| Compound | Symmetry | experiment | Theory | Result |
|---|---|---|---|---|
| tetragonal FeTe | P4/nmm | ordered moment 2 μB (for Fe, approximate value, slight excess Fe, neutron diffraction) | rVV10 | Fe spin moment 2.28 Bohr magnetons |
| Cs2CdGe3Se8 | P212121 | volume 31.10 Å³/atom (293 K, diffraction) | GGA-PBEsol | volume 31 Å³ per atom |